First-principles data

1. W₄CoNi₄Pt₃ (Pmm2): r2SCAN meta-GGA V/N 13.4 Å³/atom
2. Ca₃GeO (R3̄m): HSE06 hybrid DFT theoretical direct gap Eg^dir 1.23 eV, theoretical band gap with SOC 1.19 eV, mass per unit volume 3.26 g/cm^3, energy relative to competing phases 29 meV per atom [observed: Ca3GeO (Imma): optical gap = 0.8 eV (from a Tauc plot for a direct gap, at room temperature, by diffuse reflectance, on a pressed powder), band gap = 0.8 eV (powder, diffuse reflectance)]
3. V₂Re (I4/mmm): RPA on RPBE's orbitals, for r2SCAN's lowest face surface energy γ (RPA) 3.48 J m⁻²
4. Fe5As2Te2 (C2/m): r2SCAN meta-GGA E_form -0.05 eV per atom
5. Tl₆W₂TeO₁₈ (P4₂/mnm): r2SCAN+rVV10 G-modulus 30 GPa, Young's modulus of elasticity 85 GPa
6. Sr3(BO3)2 (R-3c): DFT (PBEsol) G-modulus 18 GPa, Young's modulus of elasticity 50 GPa
7. hexagonal gallium(II) telluride: r2SCAN meta-GGA electronic contribution to the dielectric constant from r2SCAN 8.43 [observed: GaTe (C2/m): electronic permittivity = 6.2]
8. Mn4Co3 (R-3): r2SCAN meta-GGA V/N 11.9 Å³/atom